DFT results

At the DFT (r2SCAN) level, BaCaSiSe₂S₂ in Pnma, #62 shows a calculated smallest valence-to-conduction band separation at the same k-point of 3.41 eV.

According to DFT-PBEsol, CaCu2Be3 in P6/mmm has a density of 4.22 g/cm3 and an electronic DOS g(EF) of 0.46 per eV per atom.

At the r²SCAN+rVV10 level, Cs₃GaSe₃ in P2₁/c, #14 shows a density of 4.52 g/cm3, an E_compound − E_competing phases of -20 meV/atom and an E_coh of 3.24 eV per atom.

According to ΔSCF r²SCAN with transition dipole from the orbitals, OV⁰ in 3C-SiC with cap Ge+Ge at (+1.5, +1.5, −1.5)% strain has a spontaneous emission lifetime of 41.8 ns.

According to learned potential, on a structure that it relaxed and DFT didn't, a La₃Co₄Ge₂Si₂(001) slab in I4/mmm, #139 has a N adsorption energy from a machine-learned potential (geometry optimized with that potential, not DFT) of -0.54 eV, an O adsorption energy from a machine-learned potential (geometry optimized with that potential, not DFT) of -1.28 eV and an adsorption energy of N relative to that of O from a machine-learned potential, on a structure relaxed with that potential rather than DFT of 0.74 eV.

At the VASP (HSE06, coarse mesh) level, strained Ga₃InAs₄ with ε = +1% shows a second-order radiative rate coefficient B of 0.977 10⁻¹⁰ cm³/s, a direct electron Auger coefficient Cn (log10) of -30.39 cm⁶/s and an energy of the lowest X or L valley above the Γ valley of 0.572 eV.

According to DFT-PBE, the (101) surface of LaRh2As2 in P4/nmm has a surface energy per unit area of 0.95 J/m².

At the DFT (r2SCAN) level, L10 PdCd shows a total magnetic moment per atom of 0.00 μB/atom.

According to r²SCAN+rVV10, a neutral missing Ge atom in Na₄MgGe₂Se₆ in C2, #5 (Ge-rich) has a defect formation enthalpy ΔHf of 2.90 eV.

According to DFT (r2SCAN), rubidium hexafluoroplumbate (Rb₂PbF₆) in P3̄m1, #164 has a total magnetic moment per atom of 0.00 μB/atom.

According to VASP (PBEsol), Al-doped Si (3×10¹³ cm⁻³) under +0.38% strain has an impurity ionization energy of 40.3 meV, a ⟨r²⟩^(1/2) of 2.67 nm and a freeze-out temperature Tf of 52.1 K.

At the r²SCAN+rVV10 level, a half-Heusler NbRuSb(110) slab in F4̄3m, #216 shows a surface energy per unit area of 2.23 J/m².

At the DFT (r2SCAN) level, a MgHfN₂(101̄4) slab in R3̄m, #166 shows an ionization potential of 4.21 eV.

According to HISS, CuBSeS in Pna2₁, #33 has a band gap calculated with HISS of 3.31 eV and a calculated HISS minimum direct gap minus fundamental gap of 0.31 eV.

At the r²SCAN+rVV10 level, CuAlSiTe4 in I-4 shows a ΔHf of -0.26 eV per atom.

According to DFT (r2SCAN), Na2CdCl4 in Pbam has a density of 3.02 g/cm3, an E_compound − E_competing phases of 5 meV/atom and an E_coh of 2.99 eV per atom.

According to our DFT code (PBEsol), Si: silicon with 3 As added and 2 Si removed, in charge state +2, structure 1d38f5 has an E − E_start of -0.42 eV.

At the DFT (r2SCAN) level, TiNiSi-type TiPtGe shows a density of 11.22 g/cm3, an E_coh of 5.59 eV per atom and an electronic DOS g(EF) of 0.124 per eV per atom.

According to our DFT code (r²SCAN), Be-doped GaSe (10^17.8 cm⁻³) grown at 900 °C with an anion share of 1 has a common logarithm of the number of holes per cubic centimeter of 16.93, a log10 dopant solubility [cm^-3] of 18.32 and a supersaturation of the dopant of -0.188 eV.

At the DFT-PBEsol level, Ag on Ge(110) shows a log10 of the mid-gap state density of 14.65 per eV and cm², a work of separation W_sep of 1.73 J/m² and a pinning parameter S of 0.085.

According to DFT-PBEsol, the HfN–HfO₂–SiO₂ heterostructure with 2.1 nm of HfO₂, 0.5 nm of SiO₂, an oxygen plane hosting 3 N and a contact plane hosting 4 Mo has a work of separation W_sep of 7.22 J/m².

At the DFT (r2SCAN) level, LaPaO₄ in I4₁/amd, #141 shows a ΔHf of -3.95 eV per atom.

According to DFT (r2SCAN), Rh₃Ge₇ in Im3̄m, #229 has a ΔHf of -0.26 eV per atom.

According to DFT (r2SCAN), AcInO₃ in Pnma, #62 has a ΔHf of -2.79 eV per atom.

According to DFT-PBE, zinc-blende HgSe in F-43m (compare: structure) has a volume per atom (PBE) of 30.66 A^3/atom and a PBE formation energy of -0.219 eV per atom. Experimentally, HgSe (F-43m) has a volume of 27.98 Å³/atom (diffraction) and a formation enthalpy of -59.5 kJ/mol (298 K).

According to hybrid DFT (HSE06), RaSeS in P1̄, #2 has a calculated band gap of 1.79 eV.

According to DFT (r2SCAN), ThV₂Si₂ in I4/mmm, #139 has a density of 7.25 g/cm3, an E_coh of 5.56 eV per atom and an electronic DOS g(EF) of 0.401 per eV per atom.

According to the study of doping limits (r²SCAN+rVV10, against HSE06's band edges), ordered Ga₀.₅Al₀.₅Sb in P4̄m2, #115 has a p-type pinning level E_pin − E_VBM of -0.66 eV and an n-type dopability limit below the conduction-band minimum (CBM) of -0.27 eV.

According to DFT-PBE, a B19 WIr(001) slab in Pmma, #51 has a surface energy per unit area of 2.48 J/m².

According to DFT-PBE, KAlSi in P4/nmm, #129 has a ΔHf of -0.10 eV per atom.

According to RPBE adsorption energies and vibrations in a desorption rate by detailed balance, the Pt₃Sn overlayer on Pt(111) (+1.8% strain, 160 °C) has a T_desorption of 331 K.

At the r²SCAN+rVV10 level, a Pb₃Mg₄TiO₁₂(100) slab in P1, #1 shows a semi-local DFT ionization potential (IP) of 7.62 eV and a CBM depth below vacuum (semi-local functional) of 5.74 eV.